Fe5Ga3Ge2 (space group Cmcm) | r²SCAN | ρ: 7.64 g/cc | decomposition energy ΔE_d (compound minus competing phases): 45 meV atom⁻¹ | E_coh: 4.01 eV atom⁻¹ | electronic density of states at the Fermi level N(E_F): 0.36 per eV per atom
cubic Li₂S | r²SCAN | magnetization M: 0.00 μB/atom
Ti3Pd2 (space group P4/mmm), (105) surface | r²SCAN | WF: 4.02 eV
gallium thorium selenide (GaTh₅Se₄) (space group No. 87) | r²SCAN | bulk elastic modulus: 97 GPa
titanium niobium germanide (Ti₃Nb₂Ge₃) (space group No. 193) | PBEsol+DMFT at 600 K with a fixed double counting, paramagnetic | DMFT spectral gap in the paramagnetic state: 0.0 eV | ratio of the DMFT effective mass to the band mass: 1.21 | Sommerfeld coefficient γ per formula unit from DMFT: 19.4 mJ/(mol K²) | maximum DMFT instantaneous local moment √⟨m_z²⟩: 1.72 μ_B | largest long-lived local moment along one axis in paramagnetic DMFT: 0.19 μ_B
Sr2AlNbO6 (space group Fm-3m), (311) surface | r²SCAN | valence band maximum below the vacuum level: 5.16 eV
scandium indium selenide (ScIn₃Se₆) (space group No. 146) | r²SCAN | shear modulus G: 22 GPa | modulus of elasticity: 60 GPa
LuMn2Ge2 (space group I4/mmm) | r²SCAN | maximum atomic magnetic moment μ_max: 3.45 μ_B | μ_0M: 0.00 T | absolute value of the spin polarization at E_F: 0.00 % | energy advantage of parallel spin alignment over the best alternative arrangement: -34.9 meV per magnetic atom [experiment: ordered moment 2.32 μB (polycrystal, for Mn, 2 K, neutron powder diffraction)]